First-principles data

Be2PoTe (space group Pna2_1) was studied in r²SCAN, harmonic, where its minimum optical phonon frequency at q = 0 (r2SCAN, imaginary given as negative) equals 57 1/cm, its r2SCAN maximum zone-center phonon frequency without the nonanalytic correction equals 488 1/cm, its r2SCAN frequency of the softest cell-doubling mode (imaginary shown as negative) equals 45 1/cm, its max. imag. phonon freq. (r2SCAN, listed as negative, 0 if none) equals 0 1/cm, its upper limit of the r2SCAN phonon spectrum equals 508 1/cm and its average phonon frequency (r2SCAN) equals 263 1/cm.

Within G0W0 with spin-orbit coupling, Ba2HfZrO6 (space group Fm-3m) is found to have a computed VBM–CBM gap of 5.38 eV.

Within HSE06 with spin-orbit coupling where it matters, at 300 K, SrEr2Te4 (space group R-3m) (carriers: electrons) (remark: without spin-orbit coupling) is found to have a HSE06 electron DOS mass of 1.23 m_0.

NaLiTlMgSbSe4 (space group R3m) was studied in r2SCAN meta-GGA, where its crystal density equals 4.99 g/cm3, its E_hull (compound itself excluded from the hull) equals 39 meV per atom and its cohesive energy Ec equals 3.06 eV/atom.

Within r²SCAN+rVV10, Sn2SiS4 (space group I-42d) is found to have a net magnetic moment μ of 0.00 μ_B/atom.

Ag9Zr3O16 (space group P-4) was studied in r2SCAN meta-GGA, where its ΔEf equals -1.19 eV/atom.

Lu3CuO6 (space group P-1) was studied in r²SCAN+U+rVV10, where its incompressibility equals 171 GPa.

Ta3Co16 (space group R3) was studied in r2SCAN meta-GGA, where its V/N equals 11.8 Å³/atom.

Al2SnSe4 (space group Cccm) was studied in HSE06 hybrid DFT, where its computed VBM–CBM gap equals 2.35 eV.

ZnGeP2 (space group P-42c) was studied in HSE06 hybrid DFT, where its computed direct gap Eg^dir equals 1.32 eV and its computed fundamental gap including spin–orbit effects equals 0.95 eV. When ZnGeP2 (I-42d) is measured, the band gap is 2.0 eV (single crystal, absorption edge and electroreflectance). When ZnGeP2 (chalcopyrite, I-42d) is measured, the smallest direct gap is 2.37 eV (300 K, A transition, pseudodirect material).

KNb8O14 (space group P6_3/mmc) was studied in r2SCAN meta-GGA, where its ΔEf equals -2.56 eV/atom.

MoPt3 (space group C2/m) was studied in r2SCAN meta-GGA, where its ΔEf equals -0.32 eV/atom.